Compound	Symmetry	Case	Theory	Remark	Result	expt.
Mo3Co	Pm-3n	-	DFT (PBEsol)	-	cell volume per atom 14.1 A^3/atom	-
delafossite CuScO2	R-3m	-1.2% uniaxial deformation along [0001]	DFT (PBEsol)	without LO-TO splitting	highest-frequency Γ mode without LO–TO splitting 708 cm⁻¹	-
wurtzite indium monoantimonide	-	strained +5.4% in shear between [1-100] and [0001]	DFT (PBEsol)	without LO-TO splitting	highest-frequency Γ mode without LO–TO splitting 175 cm⁻¹	unstrained InSb (zinc blende, F-43m): highest zone-centre phonon = 180 cm⁻¹ (Raman spectroscopy)
Na3IF2	P-3m1	-	PET-MAD-S 1.6 (machine-learned potential)	without LO-TO splitting	highest-frequency Γ mode without LO–TO splitting 277 cm⁻¹	-